Compound & Space group & Case & Method & Remark & Result & observed \\
\hline
monoclinic In₄GaAs₂N₃ & C2/m & - & DFT-PBEsol & - & mean atomic volume 16 Å³/atom & - \\
hexagonal Cs₂NaGaF₆ & - & substitutional Sr impurity at the Cs site (19-fold site), on 1 of 8 sublattice sites & DFT (r2SCAN) & - & cell spin magnetic moment 1 Bohr magnetons & - \\
Ti5Ru6Zn & C2/m & Hf substituting for Ti (site 2 of 3), 1 in 10 & DFT (r2SCAN) & - & substitution energy E_sub 0.1 eV & - \\
tetragonal Ga₅Al₂Sb₇ & I-4m2 & - & SevenNet-0 (machine-learned potential) & - & G_H 16.52 GPa; Young's modulus (Voigt–Reuss–Hill average) 43.98 GPa; elastic constant C11 66.95 GPa; elastic constant C12 28.89 GPa; elastic constant C13 34.48 GPa; elastic constant C33 61.35 GPa & - \\
Li2SnPb3Cl10 & P1 & - & DFT-PBEsol & - & formation energy from the elements -1.3 eV atom⁻¹ & - \\
fergusonite yttrium niobate & - & substitutional Re impurity at the Y site, on 1 of 8 sublattice sites & DFT-PBEsol & - & theoretical widest DOS gap near the Fermi level E_F 2.262 eV; theoretical HOMO-LUMO energy gap ΔE_HL 0.000 eV & undoped YNbO4 (C2/c): band gap 4.1 eV (powder, absorption edge and luminescence excitation) \\
cubic ordered In₀.₇₅Ga₀.₂₅Bi & P-43m & substitutional Sn impurity at the Ga site, on 1 of 4 sublattice sites & hybrid DFT (HSE06) & - & substitution energy E_sub 0.0 eV & - \\
tetragonal BaNi₄Au₈ & I4/mmm & neutral Ni on the Au site (14-fold site), 26-atom supercell, referenced to the pure elements & DFT (r2SCAN) & - & ΔE_f 0.9 eV & - \\
tetragonal Zr₄PtCu & P4/mmm & - & DFT-PBEsol & - & bulk modulus B 132 GPa & - \\
tetragonal Fe₅Co₃Pd₂ (101) surface & P4/mmm & 5.4 Å thick film & PET-OMat-S (machine-learned potential) & - & surface energy 2.2 J/m² & - \\
ZrCuGa & F-43m & - & r²SCAN+rVV10 & - & density of states within about 0.2 eV of the Fermi energy 0.070 states/eV per atom & - \\
tetragonal Zr₃Ti₂Zn (110) surface & P4/mmm & 8.6 Å thick film & DFT-PBEsol & - & vacuum work function 4.0 eV & - \\
orthorhombic TiFeSi (010) surface & Pnma & 3.9 Å thick film & hybrid DFT (HSE06) & doubtful: it includes the strain energy of another functional's geometry & surface energy 2.7 J/m² & - \\
CoGe2 & Fm-3m & - & PBEsol+DMFT & - & highest long-lived on-site d-electron moment in the paramagnetic (PM) phase 0.075 Bohr magnetons; maximum instantaneous local moment of a d shell 1.331 Bohr magnetons; quasiparticle mass enhancement 1/Z 1.182 & - \\
chalcopyrite CuGaS2 & I-42d & C substituting for S, 1 in 16 & DFT (LDA) & - & cell spin magnetic moment 0.050 Bohr magnetons; max. atomic spin moment m_s 0.022 Bohr magnetons & - \\
GaTaO4 & C2/m & - & DFT (r2SCAN) & - & electron effective mass 1.60 mₑ & - \\